Calculated properties

formula  symmetry  system  lab value  functional  remark  result
perovskite ScNdO3  -  on the r2SCAN structure  ScNdO3 (Pnma): optical gap = 5.52 eV (extrapolated as a direct edge, at an unstated temperature, by spectroscopic ellipsometry, on a film)  CAM-B3LYP  4f levels left out  theoretical energy gap 9.37 eV
Ba3MgSb2O9  P63/mmc  -  -  HSEsol  -  theoretical minimum direct energy gap 5.10 eV
PbFCl-type BiOBr  -  -  formation enthalpy = -297 kJ/mol  HSEsol  -  formation energy per atom -1.16 eV per atom
In3Tm  Pm-3m  -  volume = 23.53 Å³/atom (diffraction)  revPBE+D3  -  mean atomic volume 23.4 Å³ per atom
spinel Co3O4  -  -  -  revPBE+D3  D3 may have made this false  theoretical minimum direct energy gap 0.39 eV
orthorhombic Bi2S3  -  -  formation enthalpy = -143.1 kJ/mol (orthorhombic, 298 K)  HSE06+D3  -  formation energy per atom -0.43 eV per atom
haydeeite (Cu3MgO6H6Cl2)  -  -  -  revPBE+D3  -  formation energy per atom -0.97 eV per atom
KCl  -  -  C44 = 6.3 GPa (NaCl type, single crystal, 298 K)  vdW-DF3-opt2  -  elastic tensor component C33 51.3 GPa; elastic tensor component C44 6.2 GPa; elastic tensor component C66 6.2 GPa